DFT results

formula & symmetry & case & theory & result & observed \\
\hline
BeF2 (beryllium fluoride) & P-1 & (001) slab & r2SCAN+rVV10 & surface energy 0.5 J/m² & - \\
La2(CO3)3 & R-3c & - & HSE & computed band gap 6.5 eV & - \\
TiGe2O6 & C2/c & - & GGA-PBEsol & volume 13 Å³ per atom & - \\
Ca5Si2O8(CO3) & P21/c & - & r²SCAN & volume 13 Å³ per atom & volume = 12.85 Å³/atom (diffraction) \\
CsGaS2-mC16 & C2/c & - & the study of doping limits (r2SCAN, against HSE06's band edges) & p-type doping limit above the valence-band top 0.05 eV & - \\
Tb6FeSb2 & P-62m & - & r²SCAN & volume 27 Å³ per atom & - \\
Hf5Sn2B8 & P-6m2 & - & r²SCAN & volume 13 Å³ per atom & - \\
Y2CuPO2 & P63/mmc & - & r²SCAN & bulk modulus 130 GPa & - \\